First-principles data

According to GGA-PBEsol, a (010)-oriented surface of Pd₅Se₄ (space group P2₁/c, #14) (4.6 Å thick film) has a surface energy of 0.9 J/m².
According to PET-OMAD-S (machine-learned potential), HgCd₄S₂TeSe₂ (space group Cm, #8) has a volume of 28 Å³ per atom.
According to r2SCAN+D3(BJ), Al substituting for Pd in pyrite-type palladium pernitride (space group Pa3̄, #205) (substitution level 1/16) (remark: doubtful) has a substitution energy of -1.8 eV.
According to GGA-PBEsol, Ag substituting for In (site 1 of 4) in In₉Y₂Ca (space group P4/mmm, #123) (substitution level 1/18) has a density of states within about 0.4 eV of the Fermi level of 0.415 states/eV per atom.
According to GGA-PBEsol, a neutral vacant As site (next to 3 Ga and 1 In) in Ga₃InN₂As₂ (space group P3m1, #156) (32-atom host supercell) (remark: doubtful: the moment doesn't fit the electron count, so bands are partly filled on this k-mesh) has a net spin moment of the cell of 1.103 μB and a largest spin moment on one atom of 0.096 μB.
According to GGA-PBEsol, Ti3Fe3As2P (space group P-6) has a formation energy of -0.9 eV per atom.
At the rev-vdW-DF2 level, W₂Ta₂S₃Se₅ (space group Cm, #8) shows a density of states within about 0.4 eV of the Fermi level of 0.384 states/eV per atom.
At the r2SCAN+SOC level, neutral antisite Cu on the Se sublattice (3-fold site) in CuLaSrSe₃ (space group P1̄, #2) (supercell size: 36 atoms, reference: pure elements) (remark: doubtful: it includes the strain energy of another functional's geometry) shows a formation energy of 4.1 eV.
In the lab, SrPo (Fm-3m) shows a volume of 39.23 Å³/atom (diffraction). According to rev-vdW-DF2, SrPo (space group Fm-3m) has a volume of 40 Å³ per atom.
At the TPSS level, Sc4SnGeO4 (space group Cmmm) shows a density of states within about 0.4 eV of the Fermi level of 0.192 states/eV per atom.
According to HSE03, a (010)-oriented surface of NiY₂Si₂ (space group C2/m, #12) (8.3 Å thick film) has a density of states within about 0.2 eV of the Fermi level of 0.650 states/eV per atom.
According to HISS+SOC, a (100)-oriented surface of BiLuO₃ (space group Pnma, #62) (6.1 Å thick film) has a computed smallest direct gap of 3.897 eV.
At the r²SCAN level, neutral antisite Te on the Zn sublattice (next to 2 Se and 2 Te) in Zn₄SSeTe₂ (space group Pmm2, #25) (supercell size: 32 atoms, reference: pure elements) shows a formation energy of 3.6 eV.
At the GGA-PBEsol level, neutral antisite Si on the Sn sublattice in SnGeSi₁₂ (space group R3m, #160) (supercell size: 56 atoms, reference: pure elements) shows a formation energy of -0.7 eV.
At the GGA-PBEsol level, Ti7BiGa4N4 (space group P-3m1) (far pair) shows a density of states within about 0.4 eV of the Fermi level of 0.485 states/eV per atom and an interaction energy of the pair (negative for attraction) of 0.015 eV.
At the r2SCAN+SOC level, Ga substituting for Sb in ScPd6Sb (space group P4/mmm) (1 in 4) (remark: doubtful: it includes the strain energy of another functional's geometry) shows a substitution energy of -0.5 eV.
At the HLE17 level, NbCo2Cu (space group Fm-3m) shows a density of states within about 0.4 eV of the Fermi level of 0.600 states/eV per atom.
At the WC level, ordered Nb₃In₀.₅Ga₀.₅ (space group Pm3̄, #200) shows a computed band gap of 0.0 eV.
According to r²SCAN, a neutral B interstitial in Hf3Ti2Pt3 (space group P63/mcm) (32-atom cell) has a largest shift of a host atom of 0.042 Å.
According to r2SCAN+rVV10+SOC, N substituting for C (site 1 of 6) in TiMoSiC3 (space group P3m1) (1 in 18) has a density of states within about 0.4 eV of the Fermi level of 0.354 states/eV per atom.
At the r²SCAN level, a neutral vacant Hf site in Ni₉Hf₂Ca (space group R3̄m, #166) (36-atom host supercell) shows a density of states within about 0.4 eV of the Fermi level of 0.871 states/eV per atom, a spin polarisation near the Fermi level of -34.14 %, a net spin moment of the cell of 6.132 μB and a largest spin moment on one atom of 0.395 μB.
According to HSE12, CoSr₂O₂Cl₂ (space group I4/mmm, #139) has a largest spin moment on one atom of 2.669 μB.
According to r2SCAN+D3(BJ), a sheet of NbMn2S6 (space group C2/m) (2 layers) has a density of states within about 0.2 eV of the Fermi level of 0.317 states/eV per atom, a spin polarisation near the Fermi level of -65.98 % and a largest spin moment on one atom of 2.876 μB.
At the HSE06+D3(BJ) level, Zr₂TiHfSe₂Te₆ (space group P1, #1) (remark: doubtful: it includes the strain energy of another functional's geometry) shows an energy of mixing from HfZrSeTe3 and TiZrSeTe3 in the Cm structure of 4.548 meV/atom.
At the PET-OMAD-S (machine-learned potential) level, ordered Ta₀.₅Nb₁.₅S₅ (space group P1, #1) shows a bulk modulus of 38 GPa.
At the PET-OMat-S (machine-learned potential) level, Mg2Pt6B (space group Fm-3m) shows a formation energy of -0.7 eV per atom.
According to GGA-PBEsol, neutral antisite Si on the Te sublattice (site 2 of 2) in Y₆SiTe₃S₂ (space group C2/m, #12) (36-atom host supercell) has a density of states within about 0.4 eV of the Fermi level of 0.354 states/eV per atom.
According to HSE, a film, in (112̄0) orientation, of Ga₂ZnPdSc₄ (thickness ≈ 9 Å, indexed as {110} in the underlying cubic cell, In substituted for the outermost Ga) has a work function of 3.8 eV.
At the HISS level, NiMo₃ (space group Pm3̄n, #223) shows a density of states within about 0.4 eV of the Fermi level of 0.742 states/eV per atom.
According to LDA, Hf₂SiGeO₈ (space group I4̄m2, #119) has a computed band gap of 4.8 eV.
According to GGA-PBEsol, Ru substituting for Sc in wolframite-type scandium tantalate (substitution level 1/4) has a substitution energy of 8.0 eV.
According to GGA-PBEsol, Cd substituting for Na in NaHF₂ (sodium bifluoride) (space group Pnnm, #58) (substitution level 1/8) has a net spin moment of the cell of 1 μB and a largest spin moment on one atom of 0.243 μB.